Calculated properties

Within GGA-PBE, the (111) surface of LuIr3 [Pm-3m] is found to have a surface energy of 1.84 J/m².
a (100)-oriented CrTiO5 surface [Cmc21, no. 36] (without spin polarization) was studied in r2SCAN+rVV10, where its surface energy equals 0.48 J/m².
Within VASP (PBEsol with hybrid band edges), aluminum-doped 4H-SiC with a doping concentration of 10^20.2 cm⁻³, grown at 2200 °C and anion share 1 is found to have a log10 of the p-type carrier density in 1/cm³ of 17.84, an acceptor level measured from the valence-band edge of 0.354 eV and a thermodynamic supersaturation of -0.126 eV.
Within r²SCAN, Nb3Os [P4/mmm, no. 123] is found to have an average volume per atom of 16.8 Å³ per atom. Experiment gives Nb3Os (Pm-3n) a volume of 16.93 Å³/atom (diffraction).
Within our DFT code (PBEsol), SiO2: α-quartz with 1 O and 1 H added, in charge state +1, structure efa61e is found to have an energy difference ΔE with respect to the starting configuration of -0.09 eV.
C: diamond with 1 C and 3 H added, in charge state +1, structure c6eec4 was studied in r²SCAN, where its energy difference ΔE with respect to the starting configuration equals -2.67 eV.
Na2Tl2OBr2 [I4/mmm, no. 139] was studied in an optimally tuned hybrid (PBE-based), where its tuned short-range Fock exchange fraction α equals 20.6 % and its spread of the Wannier function used for tuning equals 1.19 Å².
TbTh2Al6 [C2/m, no. 12] was studied in r²SCAN (remark: 4f moments left out), where its net magnetic moment μ equals 0.00 Bohr magnetons per atom.
Pd(100)|NiO|MgO at +1.2% strain was studied in VASP (PBE+U), where its surface work function equals 3.21 eV, its ordering energy E_ord equals 63.9 meV and its interfacial work of separation equals 0.783 J/m².
Gd3Lu2Pt2Pb [I-42m] was studied in r²SCAN, where its density equals 11.39 g/cm^3, its energy relative to competing phases equals 59 meV atom⁻¹, its cohesive energy equals 5.27 eV atom⁻¹ and its DOS at the Fermi level equals 0.87 per eV per atom.
cesium hexabromotungstate(IV) [Fm-3m, no. 225] was studied in vdW-DF-cx, where its calculated bandgap equals 0.00 eV.
MgCd3Cl8 [P-3m1, no. 164] was studied in r2SCAN+rVV10, where its average volume per atom equals 24.1 Å³ per atom.
Within r²SCAN, Th4Rh4PbSn [Pmmm] is found to have a density of 12.10 g/cm^3, an energy relative to competing phases of 108 meV atom⁻¹, a cohesive energy of 5.97 eV atom⁻¹ and a DOS at the Fermi level of 0.36 per eV per atom.
Si: the Si(001) surface with 1 As, 1 P and 4 H added, structure e28d6a was studied in our DFT code (PBEsol), where its energy difference ΔE with respect to the starting configuration equals -4.01 eV.
Ag7Sb [Pmmn, no. 59] was studied in r²SCAN, where its average volume per atom equals 18.4 Å³ per atom.
Within r²SCAN, LaY2O3Br3 [C2/m, no. 12] is found to have a density of 4.89 g/cm^3, an energy relative to competing phases of 54 meV atom⁻¹ and a cohesive energy of 5.94 eV atom⁻¹.
Within r²SCAN, Cs2NaCaF5 [Pmmm] is found to have a net magnetic moment μ of 0.00 Bohr magnetons per atom.
antiperovskite Ti3InN was studied in r2SCAN+rVV10, where its ΔH_f equals -1.01 eV atom⁻¹.
a (001)-oriented LaRhSi surface [P4/nmm, no. 129] was studied in r2SCAN+rVV10, where its workfunction equals 2.57 eV.
Within r²SCAN, a (131)-oriented W5B2 surface [Cmmm, no. 65] is found to have a surface energy of 3.33 J/m².
Within vdW-DF3-opt2, AsTeI [P3m1, no. 156] is found to have a density of 5.80 g/cm^3 and an energy relative to competing phases of -42 meV atom⁻¹.
Within GGA-PBE, ZrCd3 [Pm-3m, no. 221] is found to have a ΔH_f of -0.11 eV atom⁻¹.
Within r²SCAN, Ta3N5 [Cmcm] is found to have a density of 9.95 g/cm^3, an energy relative to competing phases of -114 meV atom⁻¹ and a cohesive energy of 7.25 eV atom⁻¹. Experimentally, it has a density of 9.85 g/cm³.
a crystal of BAs with beryllium doping of 10^19.4 per cm³, thermally annealed at 575 °C following 900 °C growth at anion share 0.5 under hydrogen at 10^−3 bar was studied in our DFT code (r2SCAN) (remark: an upper limit), where its log10 of the compensating charge density in e/cm³ equals 12.